DFT results

SCAN predicts that beta-tellurium trioxide has a V/N of 11.5 Å³/atom. When TeO3 (R-3c) is measured, the volume is 11.35 Å³/atom (diffraction). r²SCAN predicts that NbRe<sub>2</sub>Rh<sub>5</sub> (space group Pmmn, No. 59) has a V/N of 14.2 Å³/atom.